At the HSE06 level, tiemannite (mercury selenide) (remark: without LO-TO splitting) shows a maximum zone-center phonon frequency (no LO-TO splitting) of 119 1/cm. As measured, HgSe (F-43m) has a highest zone-centre phonon of 133 cm⁻¹ (90 K, Raman scattering). According to vdW-DF-cx, sulvanite Cu3VS4 in P-43m (remark: without LO-TO splitting) has a maximum zone-center phonon frequency (no LO-TO splitting) of 441 1/cm. At the PET-OMAD, harmonic, on a structure that the potential relaxed and DFT didn't level, CdI2-type zirconium diselenide (remark: without LO-TO splitting) shows a maximum zone-center phonon frequency (no LO-TO splitting) of 252 1/cm. According to LDA, γ-copper iodide in F$\bar{4}$3m, no. 216 (remark: without LO-TO splitting) has a maximum zone-center phonon frequency (no LO-TO splitting) of 155 1/cm. Experimentally, CuI (F-43m) has a highest zone-centre phonon of 126 cm⁻¹ (300 K, inelastic neutron scattering). According to BLYP, tetragonal strontium molybdate (remark: without LO-TO splitting) has a maximum zone-center phonon frequency (no LO-TO splitting) of 854 1/cm. Measurements on it find a highest zone-centre phonon of 888 cm⁻¹ (spontaneous Raman). According to LAK, wurtzite indium nitride in P6$_3$mc, no. 186 (remark: without LO-TO splitting) has a maximum zone-center phonon frequency (no LO-TO splitting) of 567 1/cm. As measured, InN (F-43m) has a highest zone-centre phonon of 457 cm⁻¹ (film, Raman scattering). At the HSE06+D3 level, hcp magnesium (remark: without LO-TO splitting) shows a maximum zone-center phonon frequency (no LO-TO splitting) of 292 1/cm. Experimentally, Mg (P63/mmc) has a highest zone-centre phonon of 7.23 THz (hcp, 290 K, Γ3+ mode, from force-constant fit to measured phonon data). At the r²SCAN level, rock-salt barium selenide in Fm$\bar{3}$m, no. 225 (remark: without LO-TO splitting) shows a maximum zone-center phonon frequency (no LO-TO splitting) of 107 1/cm. As measured, BaSe (Fm-3m) has a highest zone-centre phonon of 100 cm⁻¹ (infrared reflection TO mode). According to PET-OMat, harmonic, on a structure that the potential relaxed and DFT didn't, KTO in Pm$\bar{3}$m, no. 221 (remark: without LO-TO splitting) has a maximum zone-center phonon frequency (no LO-TO splitting) of 509 1/cm. When it is measured, the highest zone-centre phonon is 838 cm⁻¹ (cubic perovskite, 232 K, infrared reflectance). At the PBE+U level, Cr2O3 in R-3c (remark: without LO-TO splitting) shows a maximum zone-center phonon frequency (no LO-TO splitting) of 637 1/cm. At the SCAN level, cubic indium phosphide in F$\bar{4}$3m, no. 216 (remark: without LO-TO splitting) shows a maximum zone-center phonon frequency (no LO-TO splitting) of 299 1/cm. Experiment gives InP (F-43m) a highest zone-centre phonon of 302 cm⁻¹ (zinc blende, confocal micro-Raman). At the optB88-vdW level, orthorhombic gadolinium orthoferrite (remark: without LO-TO splitting) shows a maximum zone-center phonon frequency (no LO-TO splitting) of 551 1/cm. In the lab, it shows a highest zone-centre phonon of 640.5 cm⁻¹ (powder, 80 K, Raman). At the GGA-PBEsol level, tetragonal BiOBr in P4/nmm (remark: without LO-TO splitting) shows a maximum zone-center phonon frequency (no LO-TO splitting) of 461 1/cm. According to revPBE+D3, rock-salt chromium nitride in Fm$\bar{3}$m, no. 225 (remark: without LO-TO splitting) has a maximum zone-center phonon frequency (no LO-TO splitting) of 559 1/cm. Experimentally, CrN (Fm-3m) has a highest zone-centre phonon of 403 cm⁻¹ (film, 300 K, far-infrared ellipsometry). According to GGA-PBE, Cs2AgBiBr6 in Fm-3m (remark: without LO-TO splitting) has a maximum zone-center phonon frequency (no LO-TO splitting) of 160 1/cm. As measured, Cs2AgBiBr6 (Fm-3m) has a highest zone-centre phonon of 177.3 cm⁻¹ (single crystal, multi-wavelength Raman spectroscopy). At the rVV10 level, orthorhombic terbium manganite (remark: without LO-TO splitting) shows a maximum zone-center phonon frequency (no LO-TO splitting) of 613 1/cm. In the lab, it shows a highest zone-centre phonon of 612.2 cm⁻¹ (powder, polarized micro-Raman at room temperature). According to PET-MAD, harmonic, on a structure that the potential relaxed and DFT didn't, wittichenite (BiCu$_3$S$_3$) (remark: without LO-TO splitting) has a maximum zone-center phonon frequency (no LO-TO splitting) of 350 1/cm. Experiment gives BiCu3S3 (P212121) a highest zone-centre phonon of 331 cm⁻¹ (film, Raman). At the SCAN level, Ti$_2$InC MAX phase (remark: without LO-TO splitting) shows a maximum zone-center phonon frequency (no LO-TO splitting) of 642 1/cm. At the LAK level, double perovskite Ba2MgWO6 in Fm-3m (remark: without LO-TO splitting) shows a maximum zone-center phonon frequency (no LO-TO splitting) of 800 1/cm. When it is measured, the highest zone-centre phonon is 807 cm⁻¹ (300 K, Raman spectroscopy). At the GGA-PBEsol level, cubic gallium nitride (remark: without LO-TO splitting) shows a maximum zone-center phonon frequency (no LO-TO splitting) of 537 1/cm. Experiment gives GaN (F-43m) a highest zone-centre phonon of 552 cm⁻¹. At the vdW-DF3-opt2 level, zinc-blende indium arsenide (remark: without LO-TO splitting) shows a maximum zone-center phonon frequency (no LO-TO splitting) of 204 1/cm. As measured, it has a highest zone-centre phonon of 215 cm⁻¹ (polycrystal, far-infrared reflectivity). According to optB86b-vdW, cubic SrF2 in Fm-3m (remark: without LO-TO splitting) has a maximum zone-center phonon frequency (no LO-TO splitting) of 286 1/cm. Measurements on it find a highest zone-centre phonon of 383 cm⁻¹ (fluorite, 300 K). According to vdW-DF2, Ta3N5 in Cmcm (remark: without LO-TO splitting) has a maximum zone-center phonon frequency (no LO-TO splitting) of 839 1/cm. Experiment gives Ta3N5 (orthorhombic Ta3N5, Cmcm) a highest zone-centre phonon of 910 cm⁻¹ (film, 300 K, Raman spectroscopy). At the PBE+U level, double perovskite Cs2NaFeCl6 in Fm-3m (remark: without LO-TO splitting) shows a maximum zone-center phonon frequency (no LO-TO splitting) of 268 1/cm. In the lab, it shows a highest zone-centre phonon of 299.7 cm⁻¹ (single crystal, 110 K, polarised Raman scattering). According to r²SCAN+D3, zirconium silicon sulfide in P4/nmm, no. 129 (remark: without LO-TO splitting) has a maximum zone-center phonon frequency (no LO-TO splitting) of 353 1/cm. When it is measured, the highest zone-centre phonon is 347 cm⁻¹ (tetragonal PbFCl-type, single crystal, 300 K, Raman spectroscopy). According to PBE+D3, NaCl-type rubidium bromide (remark: without LO-TO splitting) has a maximum zone-center phonon frequency (no LO-TO splitting) of 88 1/cm. Experimentally, RbBr (Fm-3m) has a highest zone-centre phonon of 88 cm⁻¹ (film, far-infrared transmission). At the GGA-PBE level, rock-salt SrS in Fm-3m (remark: without LO-TO splitting) shows a maximum zone-center phonon frequency (no LO-TO splitting) of 172 1/cm. Measurements on SrS (Fm-3m) find a zone-centre TO phonon of 185 cm⁻¹. According to optB86b-vdW, zinc-blende boron phosphide in F$\bar{4}$3m, no. 216 (remark: without LO-TO splitting) has a maximum zone-center phonon frequency (no LO-TO splitting) of 801 1/cm. As measured, it has a highest zone-centre phonon of 794 cm⁻¹ (zinc blende, 300 K, Raman scattering). At the HSE06+D3 level, YbTe in Fm-3m (remark: without LO-TO splitting) shows a maximum zone-center phonon frequency (no LO-TO splitting) of 120 1/cm. As measured, it has a zone-centre TO phonon of 98 cm⁻¹ (IR). According to BLYP, wurtzite cadmium selenide in P6$_3$mc, no. 186 (remark: without LO-TO splitting) has a maximum zone-center phonon frequency (no LO-TO splitting) of 162 1/cm. According to vdW-DF2, perovskite potassium copper fluoride in I4/mcm, no. 140 (remark: without LO-TO splitting) has a maximum zone-center phonon frequency (no LO-TO splitting) of 440 1/cm. According to r²SCANh, Ta2AlC MAX phase in P63/mmc (remark: without LO-TO splitting) has a maximum zone-center phonon frequency (no LO-TO splitting) of 680 1/cm.